Simulation summary

According to PBEsol, FeB-type YNi in Pnma (-0.8% biaxial strain in the (001) plane) has a longest distance from Y to its first shell of neighbours of 2.950 Å and a strain normal to the (001) plane of 0.993 %. According to PBE, Cu3Au-type Pt₃In has a mean Fermi velocity of 4.027 10⁵ m/s. Experimentally, unstrained Fe0.5Ni0.5 (alloy, Fm-3m) has an ordered moment of 2.54 μB (single crystal, for Fe, 300 K, disordered, neutron scattering). According to PBEsol, L10 NiFe in P4/mmm (+3% uniaxial strain along [001], other dimensions held) has a density of states within about 0.2 eV of the Fermi level of 0.641 states/eV per atom, a mean Fermi velocity of 4.473 10⁵ m/s, a spin polarisation near the Fermi level of -36.95 %, a largest spin moment on one atom of 2.594 μB, an energy relative to the unstrained cell of 9.137 meV/atom and a uniaxial stress, positive in tension of 9.234 GPa. At the PET-OMat-S (machine-learned potential) level, TiWNS in No. 187 shows an elastic constant C44 of 66.80 GPa. At the PBEsol level, W₂Mo₂BP in No. 4 (uniaxially strained by +0.5% along [100]) shows a volume of 13.8 Å³ per atom. According to r²SCAN+D3(BJ), AgGaSSe in No. 187 has a density of 4.933 g/cm³, a mean distance to the nearest neighbour of 2.400 Å, a lattice constant a of 3.877 Å, a lattice constant c of 14.93 Å and a mean distance from the Ag site to its 4 nearest neighbours of 2.474 Å. According to PBE, EuO (europium monoxide) in No. 225 (uniaxially strained by -1% along [111]) (remark: doubtful) has a density of states within about 0.2 eV of the Fermi level of 0.723 states/eV per atom and a spin polarisation near the Fermi level of 83.53 %. At the r2SCAN level, NbWTe₄ in No. 187 shows a calculated band gap of 0.00 eV. When FeTe (P63/mmc) is measured, the volume is 17.67 Å³/atom (diffraction). According to PET-OMat-S (machine-learned potential), NiAs-type iron(II) telluride has a volume of 19.1 Å³ per atom. At the Stillinger-Weber (force field) level, ordered CdS₀.₅Te₀.₅ in No. 156 (ordered P3m1 structure with 38% unlike-atom pairs) shows a volume of 29.1 Å³ per atom. In experiments on unstrained CuInO2 (R-3m), the volume is 13.60 Å³/atom (diffraction). At the PET-OMAD-S+D3(BJ) (machine-learned potential) level, 2H delafossite copper indium oxide ((0001) in-plane biaxial strain of +2.4%) shows a volume of 13.8 Å³ per atom. According to rSCAN, SrFePt in No. 74 has a density of states within about 0.2 eV of the Fermi level of 0.551 states/eV per atom, a spin polarisation near the Fermi level of -54.07 % and a largest spin moment on one atom of 2.920 μB. In experiments on BAs (F-43m) at ambient pressure, the volume is 13.63 Å³/atom (diffraction). At the PBEsol level, c-boron arsenide (under 3 GPa) shows a volume of 13.3 Å³ per atom. At the r2SCAN level, ZrSiC2 in P3m1 (remark: doubtful: it includes the strain energy of another functional's geometry) shows a formation energy of -0.17 eV per atom. According to revTPSS, Ga₂NSb in No. 156 has a volume of 17.9 Å³ per atom. At the r2SCAN level, TiWSi₄ in No. 38 (uniaxially strained by -3.6% along [001]) shows a volume of 13.7 Å³ per atom.